Ta2WPtSi4 (Pm), +0.75% uniaxial strain along [010] / DFT (PBE) / average volume per atom: 15.2 Å^3/atom
tantalum(III) nitride (P6_3mc) / DFT (PBEsol) / average volume per atom: 12.8 Å^3/atom [measured: TaN (P6/mmm): volume 11.28 Å³/atom (diffraction)]
14H-carborundum, uniaxial [1-100] strain of +0.8% / DFT (PBEsol) / average volume per atom: 10.4 Å^3/atom [measured: unstrained SiC (P3m1): volume 10.35 Å³/atom (diffraction)]
Cu3Se2 (P4mm) / PET-OMat-S (machine-learned potential) / average volume per atom: 17.0 Å^3/atom [measured: Cu3Se2 (P-421m): volume 17.54 Å³/atom (diffraction)]